Benchmark for C4H14N2O6P2Zn2 (P21/c)

### Volume
| source | value | notes |
|---|---|---|
| r2SCAN+rVV10 | 8.78 Å³/atom | calculated |
| experiment | 9.36 Å³/atom | 293 K, diffraction |